{"formula": "PdCu₄Zn₅ (110)", "sg": "P4/mmm, tetragonal", "case": "8.3-Å-thick slab", "xc": "DFT-PBEsol", "remark": "doubtful: the cells may differ in a second way, such as a distortion that only some of them made, so their differences needn't come from the stated change", "E_surf [J/m²]": 1.40}
{"formula": "hexagonal La2O3", "sg": "P-3m1", "case": "Er substituting for La, 1 in 18", "xc": "DSH", "remark": "doubtful", "theoretical max. energy gap near E_F [eV]": 6.542, "experiment": "undoped La2O3 (P-3m1): band gap = 5.4 eV (single crystal, optical absorption edge)"}
{"formula": "Ag2PbBr4", "sg": "C2/m", "case": "(110) surface, 8.5 Å film", "xc": "SG4", "ionization energy [eV]": 6.00}
{"formula": "Sr₂Li₂CuAgO₄", "sg": "C2, monoclinic", "xc": "PBEsol+D3(BJ)", "remark": "doubtful: it includes the strain energy of another functional's geometry", "ΔE_f [eV/atom]": -1.74}
{"formula": "TiNb", "sg": "I4/mmm", "xc": "r²SCAN+D3(BJ)", "mean density of states in a window of roughly ±0.4 eV centred on E_F [states/eV per atom]": 1.555}
{"formula": "V₅GaAl₂", "sg": "I4/mmm, tetragonal", "xc": "DFT-PBEsol", "remark": "doubtful: the cell is unstable against strain in DFT", "C11 [GPa]": 171.6, "C12 [GPa]": 207.2, "C13 [GPa]": 122.4, "C33 [GPa]": 267.9, "C44 [GPa]": 97.13}
{"formula": "Mg₂PbMnO₆", "sg": "R3, rhombohedral", "xc": "r²SCAN+rVV10", "largest local magnetic moment (spin contribution) [μB]": 2.655}
{"formula": "BaLa₂RuO₆", "sg": "R3̄, rhombohedral", "xc": "DFT (r2SCAN)", "largest local magnetic moment (spin contribution) [μB]": 1.357}
{"formula": "VSiSb (100)", "sg": "P4/nmm, tetragonal", "case": "8.8-Å-thick slab", "xc": "DFT (LDA)", "mean density of states in a window of roughly ±0.2 eV centred on E_F [states/eV per atom]": 0.723, "near-E_F spin polarization [%]": -3.81, "largest local magnetic moment (spin contribution) [μB]": 0.909}
{"formula": "Y₃Pt₄Ge₄", "sg": "C2/m, monoclinic", "case": "point defect v(Pt)×, 33-atom simulation cell", "xc": "DFT (r2SCAN)", "average nearest-neighbor outward relaxation at the defect site [angstrom]": -0.043, "largest host-atom relaxation distance [angstrom]": 0.147}
{"formula": "Ti₄AlSiN₂", "sg": "P6̄m2, hexagonal", "xc": "DFT-PBEsol", "volume per atom [Å^3/atom]": 12.4}
{"formula": "Ba₂CaF₆", "sg": "Immm, orthorhombic", "xc": "hybrid DFT (HSE06)", "theoretical max. energy gap near E_F [eV]": 8.657, "theoretical occupied-unoccupied gap [eV]": 8.657}